Compound & Space group & System & observed & Functional & Remark & E_vac − EF [eV] \\
\hline
Mg2Zn3Ga4 (110) & Fmmm & 6.6 Å film & - & BEEF-vdW & doubtful: the cells may differ in a second way, such as a distortion that only some of them made, so their differences needn't come from the stated change & 4.3 \\
NiAl5 & P-3m1 & (11-20) surface, 5.6 Å film & - & DFT (PBEsol) & - & 4.2 \\
Hf4FeSi (101) & P4/mcc & 4.1 Å film & - & HSE06 hybrid DFT & - & 3.7 \\
Y2FeC2 & C2/m & (001) surface, 16.9 Å film & - & r2SCAN meta-GGA & - & 2.3 \\
Au5Zn4Ge (101) & P4/mmm & 12.5 Å film & - & DFT (PBEsol) & - & 4.6 \\
simple cubic Po (311) & - & 8.0 Å film & - & r²SCAN+D3(BJ) & - & 4.3 \\
ScRuIn & - & film, in (10-10) orientation,, about 11 Å thick (on the ordered crystal's own axes) & - & HSE03 & - & 4.2 \\
Sc4Rh2NiGa (10-10) & R-3m & 3.9 Å film & - & r2SCAN meta-GGA & - & 3.2 \\
Ru3Co & P63/mmc & (0001) surface, 4.2 Å film & - & r2SCAN meta-GGA & doubtful & 5.0 \\
NiCu4 (101) & I4/mmm & 5.0 Å film & - & r2SCAN meta-GGA & - & 4.6 \\
4Hb-TaS2 & - & two-dimensional (2D) nanosheet, 1 layer & TaS2 (P-3m1): work function = 5.2 eV & r2SCAN meta-GGA & - & 5.1 \\
Nb5Mo4Al & P4/mmm & (101) surface, 9.5 Å film & - & HSE06 hybrid DFT & - & 3.7 \\